DFT results

We ran r2SCAN+D3(BJ)-ATM on a neutral Ge vacancy in GeMg$_{3}$Rh$_{3}$ (R$\bar{3}$m, No. 166) (calculated in a cell of 28 atoms) and found that its electronic density of states near the Fermi level (within about 0.4 eV) is 0.282 states/eV per atom. When a neutral Fe-on-Pd antisite (next to 3 Fe, 5 Ni and 4 Pd) in FePd4Ni3 (C2/m) (32-atom cell) is calculated with GGA-PBEsol, the electronic density of states near the Fermi level (within about 0.4 eV) is 1.198 states/eV per atom, the spin polarization ratio near the Fermi energy is -48.42 %, the total spin magnetic moment of the cell is 27.46 μ_B and the maximum local spin moment is 3.126 μ_B. When Ba$_{3}$LiO$_{9}$Ru$_{2}$ (P$\bar{3}$m1, No. 164) is calculated with r2SCAN+rVV10, the electronic density of states near the Fermi level (within about 0.4 eV) is 0.612 states/eV per atom. We ran r²SCAN on Ru$_{8}$Sc$_{2}$Ta$_{5}$V (I4/mmm, No. 139) and found that its electronic density of states near the Fermi level (within about 0.4 eV) is 0.629 states/eV per atom, its spin polarization ratio near the Fermi energy is 29.98 %, its maximum local spin moment is 1.857 μ_B and its energy relative to the composition-weighted average of ScV$_{3}$Ru$_{4}$ and ScTa$_{3}$Ru$_{4}$ in their P4/mmm forms is -27.55 meV atom⁻¹. When In5Sn2Bi4 (P2/m) is calculated with HSE06, the electronic density of states near the Fermi level (within about 0.4 eV) is 0.433 states/eV per atom. We ran r²SCAN on MgYAg6 (C2/m) and found that its electronic density of states near the Fermi level (within about 0.4 eV) is 0.369 states/eV per atom. We ran GFN1-xTB (tight binding) on a neutral C-on-Ge antisite (site 1 of 4) in C$_{2}$Ge$_{2}$Si$_{3}$ (Cm, No. 8) (calculated in a cell of 42 atoms) and found that its electronic density of states near the Fermi level (within about 0.4 eV) is 0.135 states/eV per atom. We ran HSE06 on a Si-for-O substitution in O$_{2}$Ru (Pa$\bar{3}$, No. 205) (12.5% Si doping) and found that its electronic density of states near the Fermi level (within about 0.4 eV) is 0.395 states/eV per atom. When CrPd$_{8}$ (I4/mmm, No. 139) is calculated with MS-B86bl, the electronic density of states near the Fermi level (within about 0.4 eV) is 1.248 states/eV per atom, the spin polarization ratio near the Fermi energy is 29.79 % and the maximum local spin moment is 2.912 μ_B. We ran LDA on a neutral Pt self-interstitial in Ca$_{4}$Pt$_{3}$ (R$\bar{3}$m, No. 166) (calculated in a cell of 28 atoms) and found that its electronic density of states near the Fermi level (within about 0.4 eV) is 0.320 states/eV per atom. When a Ge-for-Sn substitution in InO$_{4}$Sn (I$\bar{4}$m2, No. 119) (1 out of 5) is calculated with GGA-PBEsol, the electronic density of states near the Fermi level (within about 0.4 eV) is 0.965 states/eV per atom. When Hf$_{2}$S$_{5}$SeV (Cm, No. 8) is calculated with LDA, the electronic density of states near the Fermi level (within about 0.4 eV) is 0.410 states/eV per atom, the spin polarization ratio near the Fermi energy is 78.97 % and the maximum local spin moment is 1.061 μ_B. When an Ir-for-Pt substitution (site 2 of 3) in monoclinic Pt$_{3}$Si (1 out of 24) is calculated with r²SCAN, the electronic density of states near the Fermi level (within about 0.4 eV) is 0.351 states/eV per atom. We ran GGA-PBEsol on a Ti-for-Y substitution in AlB2-type B$_{2}$Y (1 out of 8) and found that its electronic density of states near the Fermi level (within about 0.4 eV) is 0.340 states/eV per atom. We ran GGA-PBEsol on BaCuMgSe$_{3}$ (Cmcm, No. 63) and found that its electronic density of states near the Fermi level (within about 0.4 eV) is 0.606 states/eV per atom. We ran r2SCAN+rVV10 on Cd substituting for Pd (next to 7 Ge and 1 Pd) in Pd3Ge4 (R-3m) (1 in 12) and found that its electronic density of states near the Fermi level (within about 0.4 eV) is 0.373 states/eV per atom. We ran HSEsol on Ta substituting for Ti in Ca2TiIr3 (P63/mmc) (1 in 6) and found that its electronic density of states near the Fermi level (within about 0.4 eV) is 0.495 states/eV per atom. We ran r²SCAN on AlB$_{2}$Mn$_{2}$ MAB phase and found that its electronic density of states near the Fermi level (within about 0.4 eV) is 0.398 states/eV per atom, its spin polarization ratio near the Fermi energy is 38.39 % and its maximum local spin moment is 0.520 μ_B. As measured, it has an ordered moment of 0.71 μB (for Mn, at 1.6 K, by neutron diffraction). We ran TM on Ti substituting for V in V4W5 (I4/mmm) (25% Ti) and found that its electronic density of states near the Fermi level (within about 0.4 eV) is 0.916 states/eV per atom. We ran GGA-PBEsol on a N-for-O substitution (next to 4 Ga) in Ga$_{5}$MgO$_{8}$ (F$\bar{4}$3m, No. 216) (12.5% N doping) and found that its electronic density of states near the Fermi level (within about 0.4 eV) is 0.000 states/eV per atom. When a neutral Zn vacancy (site 3 of 3) in Sr5Zn6 (Cmmm) (33-atom cell) is calculated with GGA-PBEsol, the electronic density of states near the Fermi level (within about 0.4 eV) is 0.862 states/eV per atom. When a Pt-for-Ga substitution in CGaTi$_{2}$ MAX phase (1 out of 8) is calculated with r²SCAN, the electronic density of states near the Fermi level (within about 0.4 eV) is 0.456 states/eV per atom. We ran LDA on Hf substituting for Ti (next to 2 C and 4 N) in Ti3Nb2CN4 (C2/m) (16.7% Hf) (remark: doubtful: the cells may differ in a second way, such as a distortion that only some of them made, so their differences needn't come from the stated change) and found that its electronic density of states near the Fermi level (within about 0.4 eV) is 0.357 states/eV per atom. When a neutral Ca vacancy (20-fold site) in Ca3Ag2Zn7 (C2/m) (36-atom cell) is calculated with GGA-PBEsol, the electronic density of states near the Fermi level (within about 0.4 eV) is 0.455 states/eV per atom.